formula  space group  system  theory  remark  result  measured
aluminum diboride  #191  -  PET-OMAD-S (machine-learned potential)  -  volume per atom 8.5 Å^3/atom  -
Zr2PtCu  #123  -  DFT-PBE  -  lattice constant a 3.353 Å; unit-cell edge length c 6.471 Å; calculated density 10.07 g/cm^3; average nearest-neighbour interatomic distance 2.862 Å  -
CdZn3O4  #121  on the lattice of MgZn3O4  TPSS  -  electron effective mass m* 0.07 m0  -
InAlSbAs  #160  -  PET-MAD-S 1.6 (machine-learned potential)  -  heat of formation -0.30 eV atom⁻¹  -
Co6PdGaN2  #123  +3% shear strain between [110] and [001]  MACE-MPA-0 (machine-learned potential)  -  elastic strain energy 1.808 meV per atom; shearing stress 1.874 GPa  -
zinc metasilicate ilmenite  -  -  DFT-r2SCAN  -  Hill-averaged shear modulus G_H 76.86 GPa; aggregate Young's modulus Y (VRH) 206.0 GPa; relative total energy (Ibam phase taken as zero) 70.10 meV per atom; Voigt-Reuss-Hill Poisson ratio ν_VRH 0.340  -
InAl2As2Sb  P3m1  -  DFT-PBEsol  -  volume per atom 26.5 Å^3/atom  -
TaNb5N6  #189  -  DFT-r2SCAN  -  D(E) averaged from about 0.4 eV below to about 0.4 eV above E_F 0.176 states/eV per atom  -
CuInSe2  P3m1  -  DFT-PBE  -  volume per atom 25.5 Å^3/atom  CuInSe2 (I-42d): volume 24.29 Å³/atom (diffraction)
SnGe3  P-6m2  +2% biaxial strain in the (0001) plane  PET-MAD-S 1.6+D3(BJ) (machine-learned potential)  -  volume per atom 26.5 Å^3/atom  -
AuGaS2  P3m1  -  r²SCAN+D3(BJ)  -  D(E) averaged from about 0.2 eV below to about 0.2 eV above E_F 0.494 states/eV per atom  -
RhCo  Cmmm  -  DFT-PBEsol  -  D(E) averaged from about 0.2 eV below to about 0.2 eV above E_F 1.654 states/eV per atom; Fermi-surface average of v_F 3.081 10⁵ m/s; spin polarisation near the Fermi level -47.52 %; largest single-site spin moment (m_max) 1.880 μ_B  -
Lu2GaAlO6  #146  on the lattice of In2GaAlO6  HSEsol  -  computed band gap 5.80 eV  -
Ta2ZrSi6  #21  -  TPSS  doubtful: it includes the strain energy of another functional's geometry  heat of formation -0.56 eV atom⁻¹  -
IrNi3Ge2Si2  #6  -  MS2  -  volume per atom 13.1 Å^3/atom  -
L10 AuCu  P4/mmm  -  DFT-PBEsol  doubtful  lattice constant a 2.824 Å  a = 2.8, c = 3.67 Å (X-ray diffraction)